DFT results

SrCu2O3 (Cmmm), -1.2% biaxial strain parallel to (010) by PET-MAD-S 1.6 (machine-learned potential) => volume 13.0 Å³ per atom
ordered Al1.5Ga0.5O3 (R-3), R-3 chemical order, 50% hetero-pairs by PBEsol => energy relative to the R3 order 3.130 meV/atom
ordered Sc0.5Ga0.25Al0.25N (P3m1), using the In2GaAlN4 cell parameters by PBEsol => calculated band gap 2.31 eV
K3CrF7 (P4/mbm), ferromagnetically ordered by PBE => lattice constant a 8.032 Å, lattice constant c 5.643 Å, density 2.758 g/cm³, mean distance to the nearest neighbour 2.172 Å
Ba2BiTaO6 (R-3), -0.8% biaxial strain in the (0001) plane by PBEsol => lattice constant a 6.023 Å, lattice constant c 14.72 Å, density 8.194 g/cm³, mean distance to the nearest neighbour 2.157 Å, shortest distance from Bi to its first shell of neighbours 2.327 Å, longest distance from Bi to its first shell of neighbours 2.327 Å
TaW2ReSe8 (Pmm2), uniaxial strain ε = +1.6% along [001] by PBE => net moment 0.00 μB per atom
Pt3ZnO6 (Cmmm), uniaxial strain ε = +1% along [100] by PET-OMat-S (machine-learned potential) => volume 11.6 Å³ per atom
ordered Al0.25In0.5Ga0.25As (P-42m) by PBEsol => volume 25.4 Å³ per atom
WMoGe2Si2 (Amm2) by LDA => calculated band gap 0.00 eV
ordered Sr0.5Ca0.5TiO3 (P4mm) by MACE-MPA-0 (machine-learned potential) => energy of formation -3.27 eV per atom
zinc-blende aluminium phosphide, +1.6% biaxial strain parallel to (111) by GFN1-xTB (tight binding) => volume 22.0 Å³ per atom
ZrTiNb4N6 (C2), at 3 GPa by PBEsol => density of states within about 0.4 eV of the Fermi level 0.399 states/eV per atom
LiAuSb (P-43m) by PET-OMat-S (machine-learned potential) => volume 22.7 Å³ per atom
Ti3V2N5 (R-3m), uniaxial strain ε = +1% along [0001] by PET-OMAD-S (machine-learned potential) => energy relative to the unstrained cell 0.788 meV/atom, uniaxial stress, positive in tension 2.857 GPa
Ta2O5 (C2/m), -1% biaxial strain in the (100) plane by PBE => calculated smallest direct gap 3.340 eV [lab value: unstrained Ta2O5 (Amm2): band gap = 4.0 eV (powder, diffuse reflectance)]
HfCo2Si (P4/mmm), uniaxial strain ε = -0.5% along [110] by CHGNet 0.3.0 (machine-learned potential) (remark: doubtful: it relaxed to a cell whose proportions differ from the given one's by over 8%) => volume 13.2 Å³ per atom
LaLuAl2O6 (P2_1/c), using the YLuAl2O6 cell parameters by HSE03 => calculated smallest direct gap 4.757 eV
Tl2PdFeF7 (Imma) by PBE+U => volume 17.0 Å³ per atom
ordered Sn0.125Si0.875C (Cm) by SevenNet-0 (machine-learned potential) => volume 11.2 Å³ per atom
Nb2FePt3 (R-3m), using the Hf2FePt3 cell parameters by PBEsol => mean distance to the nearest neighbour 2.676 Å, mean distance from the Nb site to its 16 nearest neighbours 3.055 Å
Li2FeNiO4 (I-4m2), (110) in-plane biaxial strain of +1.6%, no out-of-plane cell relaxation by PBEsol => spin polarisation near the Fermi level -42.19 %, largest spin moment on one atom 2.920 μB, energy relative to the unstrained cell 2.722 meV/atom, mean in-plane stress, positive in tension 4.337 GPa
ordered In0.25Ga0.75S (P3m1) by LDA => hole mass (harmonic mean over directions) 0.363 m_e
Sc2AlN3 (P4/mmm) by PBEsol => volume 10.3 Å³ per atom
ordered KTa0.5Nb0.5O3 (Pm), -1.5% biaxial strain parallel to (001) by PBEsol (remark: without LO-TO splitting) => top optical phonon 835 cm⁻¹
NiPtF6 (R-3) by r²SCAN+rVV10 => net moment 0.25 μB per atom [lab value: saturation moment per atom = 0.136 μB (LiSbF6 type, 4.2 K, magnetization vs 1/H)]
2H-gold, +0.8% biaxial strain parallel to (11-20) by r2SCAN => mean Fermi velocity 13.66 10⁵ m/s
KBiNb2O6 (P4/mmm) by RPBE => calculated band gap 0.00 eV
CeRu2Si2 (I4/mmm) by r2SCAN => lowest optical phonon at the zone centre (negative if imaginary) 117.6 cm⁻¹
ordered W0.5Mo0.5S1.25Se0.75, free-standing 2D crystal, uniaxial strain of +3.6% in the sheet plane, transverse to the shortest primitive vector by PBEsol => energy relative to the unstrained cell 14.19 meV/atom, uniaxial stress, positive in tension 4.248 N/m
ordered Sc0.25Ga0.75N (P-6m2), at p = 3 GPa by PBE => calculated band gap 1.05 eV
Ag12Sn3Sb (Pmm2) by PBEsol (remark: doubtful) => density of states within about 0.4 eV of the Fermi level 0.248 states/eV per atom
Pb4Nb2O9 (P-3m1), at 8 GPa by r2SCAN => lattice constant a 5.697 Å, lattice constant c 7.883 Å, density 8.684 g/cm³, mean distance to the nearest neighbour 2.094 Å, shortest distance from Nb to its first shell of neighbours 1.848 Å, longest distance from Nb to its first shell of neighbours 1.848 Å